Calculated properties

EAM (force field) gives the Mo-Ag compound Mo5Ag (P2/m, #10) a G_VRH of 99.10 GPa and a Hill Young's modulus E_H of 256.1 GPa.
rVV10 gives Pb2Ge2Se3Te3 (Cm) (-3% biaxial strain in the (001) plane) a density of electronic states g(E) within roughly 0.2 eV on either side of the Fermi level of 0.627 states/eV per atom, a strain energy per atom of 5.930 meV per atom and a mean biaxial stress (tension positive) of -0.959 GPa.
GW (G₀W₀@PBE) gives zinc-blende GaN (F-43m) (at 4.5 GPa) a calculated E_g^dir of 2.815 eV. Experimentally, GaN (zincblende, F-43m) at ambient pressure has a band gap of 3.3 eV (0 K, direct).
PBEsol predicts that ZnPbSSe (R3m) has a D_calc of 7.262 g/cc, a mean nearest-neighbor separation of 2.662 Å, an a-axis length of 3.888 Å, a c of 20.10 Å and a Zn-site bond length averaged over the 6 nearest neighbours of 2.644 Å.
PBE gives half-Heusler ScAuSn (F-43m) (+1.5% uniaxial strain along [001]) a mean atomic volume of 23.1 A^3/atom. Experiment gives unstrained ScAuSn (F-43m) a volume of 22.04 Å³/atom (diffraction).
PET-OMat-S (machine-learned potential) predicts that ferroelectric orthorhombic ZrO2 ((100)-plane biaxial strain: +2%) has a strain energy per atom of 12.00 meV per atom and a mean biaxial stress (tension positive) of 8.242 GPa.
SevenNet-0 (machine-learned potential) predicts that hcp Ru (P63/mmc) has a lowest optical phonon frequency at Γ (imaginary shown as negative) of 32.81 cm^-1.
PBEsol predicts that Si3Ge2Sn (P3m1, #156) (+2.25% axial strain along [1-100] at fixed cross-section) has a calculated band-gap energy of 0.00 eV.
PBEsol gives the Rh-Pt compound RhPt (R-3m, #166) ((0001)-plane biaxial strain: -0.8%) an a-axis length of 2.706 Å, a c of 13.37 Å, a D_calc of 17.51 g/cc, a mean nearest-neighbor separation of 2.706 Å, a shortest bond length from Rh to its first coordination sphere of 2.706 Å and a distance from rhodium to the furthest atom in its first coordination sphere of 2.721 Å.
PBEsol gives CoNiB2 (cobalt nickel boride) (Amm2, #38) ((001)-plane biaxial strain: -3%) a distance from boron to the furthest atom in its first coordination sphere of 2.137 Å.
PBEsol predicts that the Ag-Cd compound Ag3Cd (P6_3/mmc, #194) has a mean atomic volume of 17.3 A^3/atom.
PET-OMat-S (machine-learned potential) gives Mn2NiS2Se (P3m1, #156) an elastic stiffness constant C44 of 41.78 GPa.
rVV10 gives SnMgS2 (P4/mmm) a density of electronic states g(E) within roughly 0.2 eV on either side of the Fermi level of 0.058 states/eV per atom.
PBEsol gives the Li-Cd-Pd compound Li2CdPd (Fm-3m, #225) (remark: doubtful) an average Fermi velocity of 8.809 10⁵ m/s.
PBE predicts that La2NiLiSb4 (lanthanum nickel lithium antimonide) (P-4m2, #115) has an a-axis length of 4.459 Å, a c of 10.12 Å, a D_calc of 6.854 g/cc, a mean nearest-neighbor separation of 2.929 Å, a shortest bond length from Ni to its first coordination sphere of 2.622 Å and a distance from nickel to the furthest atom in its first coordination sphere of 2.622 Å.
PET-OMat-S (machine-learned potential) gives TiMo3N2 (titanium molybdenum nitride) (Imm2, #44) a formation enthalpy of -0.58 eV per atom.